First-principles data

Calculations on LaBaNO in Cm, no. 8 with r²SCAN+D3(BJ) yield a volume per atom of 19.7 A^3/atom.
With PET-MAD-S 1.6 (machine-learned potential), we obtain for NbVSiGe in Pmm2, no. 25 a volume per atom of 15.1 A^3/atom.
Calculations on Sn$_{5}$GeSi$_{3}$C in Cm, no. 8 with LDA yield a volume per atom of 23.6 A^3/atom.
With r²SCAN, we obtain for CaMgTe$_{2}$ in P4/mmm, no. 123 a volume per atom of 29.7 A^3/atom.
Calculations on NbIr3 in Pm-3m with AM05 yield a volume per atom of 14.6 A^3/atom. Experimentally, it has a volume of 14.72 Å³/atom (diffraction).
Calculations on Au$_{2}$KCs$_{3}$AsP in Pm, no. 6 with MS1 yield a volume per atom of 35.7 A^3/atom.
Calculations on Pb$_{2}$Sn$_{4}$SiC in I$\bar{4}$, no. 82 with SG4 yield a volume per atom of 27.8 A^3/atom.
With PBEsol, we obtain for Ti3Mo3Ge2Si in P-62m a volume per atom of 15.1 A^3/atom.
Calculations on CaGa2As2 in R-3m with r²SCAN yield a volume per atom of 23.0 A^3/atom.
Calculations on ZnLaSi$_{3}$ in I$\bar{4}$m2, no. 119 with r²SCAN yield a volume per atom of 18.9 A^3/atom.
Calculations on GaAlZn$_{3}$CdNa$_{2}$O$_{8}$ in P1, no. 1 with MACE-MPA-0 (machine-learned potential) yield a volume per atom of 13.2 A^3/atom.
With LDA, we obtain for CdPb$_{4}$STe$_{4}$ in R$\bar{3}$m, no. 166 (+1.6% biaxial strain in the (0001) plane) a volume per atom of 30.4 A^3/atom.
Calculations on BiAgSrBa in F$\bar{4}$3m, no. 216 with rSCAN yield a volume per atom of 35.1 A^3/atom.
Calculations on W$_{4}$GaInCu$_{2}$O$_{16}$ in C2, no. 5 with HSE06 yield a volume per atom of 11.4 A^3/atom.
With rVV10, we obtain for LiSeS$_{7}$ in Cm, no. 8 a volume per atom of 21.9 A^3/atom.
Calculations on V2Fe in Cmcm with PBEsol yield a volume per atom of 11.8 A^3/atom.
Calculations on In$_{2}$Sc$_{3}$GdN$_{6}$ in P3m1, no. 156 with r²SCAN yield a volume per atom of 12.5 A^3/atom.
With SevenNet-0 (machine-learned potential), we obtain for GaTi$_{3}$ in Pm$\bar{3}$n, no. 223 a volume per atom of 16.2 A^3/atom. Measurements on GaTi3 (P63/mmc) find a volume of 16.54 Å³/atom (diffraction).
Calculations on Zr3Ti2Zn in P4/mmm with r²SCAN yield a volume per atom of 19.8 A^3/atom.
With SevenNet-l3i5 (machine-learned potential), we obtain for Pt$_{2}$MnNb in I4/mmm, no. 139 (remark: not the ground state) a volume per atom of 15.5 A^3/atom.
With PBEsol, we obtain for InYAgNaI$_{6}$ in R3, no. 146 (+2% biaxial strain in the (0001) plane) a volume per atom of 38.4 A^3/atom.
Calculations on CdTlSbCl$_{6}$ in P312, no. 149 with LDA yield a volume per atom of 28.5 A^3/atom.
Calculations on BiCa$_{4}$SeSI in I$\bar{4}$m2, no. 119 with HISS+SOC yield a volume per atom of 29.7 A^3/atom.
Calculations on MnCoZn4 in P4/mmm (-2% uniaxial strain along [100]) with PET-OMat-S (machine-learned potential) yield a volume per atom of 13.3 A^3/atom.
With HSE06, we obtain for strontium dibromide in Pnma, no. 62 a volume per atom of 35.7 A^3/atom. In experiments on SrBr2 (Pnma), the volume is 37.65 Å³/atom (diffraction).
Calculations on AgAuRhY in Pmmm, no. 47 with HSE06 yield a volume per atom of 18.2 A^3/atom.
Calculations on Na2SrAsF in P4/mmm with r²SCAN yield a volume per atom of 21.0 A^3/atom.
With BEEF-vdW, we obtain for AuS$_{2}$Br in C222$_{1}$, no. 20 a volume per atom of 30.1 A^3/atom.
With PET-OMat-S (machine-learned potential), we obtain for MgHg3S2Se2 in Fmm2 a volume per atom of 27.8 A^3/atom.
With HSE06, we obtain for Nb4N2SnS in P-6m2 a volume per atom of 14.5 A^3/atom.
With r²SCAN, we obtain for trigonal BaSi2 in P-3m1 a volume per atom of 25.6 A^3/atom. In experiments on it, the volume is 25.20 Å³/atom (diffraction).
With r²SCAN, we obtain for calcium carbonate in Imm2, no. 44 a volume per atom of 11.9 A^3/atom. As measured, CaCO3 (R-3c) has a volume of 12.26 Å³/atom (diffraction).